First-principles data

crystal & symmetry & case & functional & result & experimental value \\
\hline
B6Sr & Pm-3m, No. 221 & - & DFT-PBE & density 3.421 g/cm³; mean distance to the nearest neighbour 1.903 Å; lattice constant a 4.199 Å; mean distance from the Sr site to its 24 nearest neighbours 3.089 Å & density 3.39 g/cm³ (288 K), a = 4.198 Å (CaB6 type, 300 K, X-ray diffraction) \\
IrNiSi & P63/mmc & - & DFT-PBEsol & density 12.88 g/cm³; mean distance to the nearest neighbour 2.391 Å; lattice constant a 3.928 Å; lattice constant c 5.381 Å; mean distance from the Ir site to its 14 nearest neighbours 2.645 Å & - \\
zinc-blende GaP & - & - & DFT (LDA) & density 4.256 g/cm³; mean distance to the nearest neighbour 2.337 Å; lattice constant a 5.397 Å; mean distance from the P site to its 4 nearest neighbours 2.337 Å & density 4.1 g/cm³, a = 5.45 Å (300 K) \\
CsCl-type CuZr & - & +1.5% biaxial strain in the (001) plane & DFT-r2SCAN & density 7.418 g/cm³; mean distance to the nearest neighbour 2.824 Å; shortest distance from Zr to its first shell of neighbours 2.824 Å; longest distance from Zr to its first shell of neighbours 2.824 Å; strain normal to the (001) plane -2.462 % & unstrained CuZr (amorphous, metallic glass): density 7.33 g/cm³ \\
alpha-NiS & P63/mmc & - & DFT-r2SCAN & density 5.732 g/cm³; mean distance to the nearest neighbour 2.362 Å; lattice constant a 3.413 Å; lattice constant c 5.213 Å; mean distance from the S site to its 6 nearest neighbours 2.362 Å & density 5.5 g/cm³ (NiAs type), a = 3.439, c = 5.348 Å (NiAs type, form stable above 485 C) \\
Ga2N5Sc2Y & R3m, No. 160 & - & DFT-r2SCAN & density 5.731 g/cm³; mean distance to the nearest neighbour 2.218 Å; lattice constant a 3.196 Å; lattice constant c 38.15 Å; mean distance from the Y site to its 6 nearest neighbours 2.346 Å & - \\
Ge3HfO8 & C2/m, No. 12 & - & DFT-PBE & density 6.887 g/cm³; mean distance to the nearest neighbour 1.935 Å; lattice constant a 9.110 Å; lattice constant b 6.045 Å; lattice constant c 4.593 Å; β of the conventional cell 91.03 ° & - \\
C2Ge2Si3Ta & P3m1, No. 156 & - & rev-vdW-DF2 & density 6.034 g/cm³; mean distance to the nearest neighbour 2.068 Å; lattice constant a 3.135 Å; lattice constant c 14.04 Å; mean distance from the Ta site to its first shell of neighbours 2.314 Å & - \\
KLiNbO6Ta & R3, No. 146 & - & DFT-PBEsol & density 5.271 g/cm³; mean distance to the nearest neighbour 2.000 Å; lattice constant a 5.368 Å; lattice constant c 15.75 Å; mean distance from the K site to its 6 nearest neighbours 2.612 Å & - \\
AlO6Sc3 & R3, No. 146 & - & DFT-PBE & density 3.881 g/cm³; mean distance to the nearest neighbour 1.991 Å; lattice constant a 5.231 Å; lattice constant c 13.97 Å; mean distance from the Sc site to its 6 nearest neighbours 2.137 Å & - \\
ZrO2 & Pbca & - & DFT-PBEsol & density 5.171 g/cm³; mean distance to the nearest neighbour 2.051 Å; lattice constant a 5.526 Å; lattice constant b 9.952 Å; lattice constant c 5.756 Å; mean distance from the Zr site to its 6 nearest neighbours 2.096 Å & a = 10.086, b = 5.261, c = 5.091 Å (powder, time-of-flight neutron diffraction, on the paper's own axes); ZrO2 (phase not stated): density 5.75 g/cm³ (293 K) \\
CdMgO6W2 & R3, No. 146 & - & DFT-PBE & density 8.434 g/cm³; mean distance to the nearest neighbour 2.053 Å; lattice constant a 5.045 Å; lattice constant c 16.09 Å; mean distance from the W site to its 6 nearest neighbours 2.063 Å & - \\